DFT results

NiMoSi4 (space group R-3m), at 2.5 GPa by PBEsol (remark: doubtful) -> electronic density of states near the Fermi level (within about 0.2 eV) 0.249 states/eV per atom
Zn3CuNi2 (space group P4/mmm), -1% biaxial strain in the (110) plane by PBEsol -> cell volume per atom 11.7 Å³ per atom
TlCsAs2F12 (space group P-1), -2.4% biaxial strain in the (001) plane by PET-MAD-S 1.6 (machine-learned potential) -> total energy per atom referenced to zero strain 1.669 meV atom⁻¹, average in-plane normal stress (+ tensile, − compressive) -0.704 GPa
2H-WSSe by HSE06@PBE -> computed band-gap energy 1.22 eV; vs observed: WSSe (P3m1): optical gap 1.9 eV (film, 1 layer, 0 K, photoluminescence)
VTa3Si4 (space group Pmmm) by PBEsol -> ΔE_f -0.31 eV atom⁻¹
AsGa2BN4 (space group Pm), on the lattice of InGa2BN4 by optB88-vdW -> m_h* (harmonic average over directions) 0.892 m₀
ordered Ge0.5Si0.5C (space group R3m), at 1 GPa by GFN1-xTB (tight binding) (remark: doubtful: it relaxed to a cell whose proportions differ from the given one's by over 8%) -> cell volume per atom 17.2 Å³ per atom
rutile-type calcium bromide (space group P4_2/mnm), at 2 GPa by r²SCAN -> cell volume per atom 31.8 Å³ per atom; vs observed: CaBr2 (Pnnm) at ambient pressure: volume 32.74 Å³/atom (diffraction)
Sb2STe2 (space group R3m) by HSEsol -> computed band-gap energy 0.67 eV
GeBiSb3Se7 (space group P3m1) by rev-vdW-DF2 -> mass per unit volume 6.229 g/cm³, average nearest-neighbor distance 2.847 Å, a 4.072 Å, cell parameter along the c axis 22.28 Å, average distance from the Se site to its first coordination shell 2.911 Å
Nb2YLaO8 (space group C2), +4.5% biaxial strain in the (010) plane by WC -> m_h* (harmonic average over directions) 1.727 m₀
VWO4 (space group Cmmm), spins alternating (110) planes by PBE -> mass per unit volume 7.622 g/cm³, average nearest-neighbor distance 1.970 Å